Calculated properties

According to r2SCAN, Mn2AlGe in I4mm (remark: doubtful: the cells may be in different spin or electronic states, so their differences needn't come from the stated change) has a formation energy of 0.0 eV/atom.
According to r2SCAN, NaCuSe in P-6m2 has a volume of 20 Å³/atom. Experiment gives NaCuSe (P4/nmm) a volume of 19.11 Å³/atom (diffraction).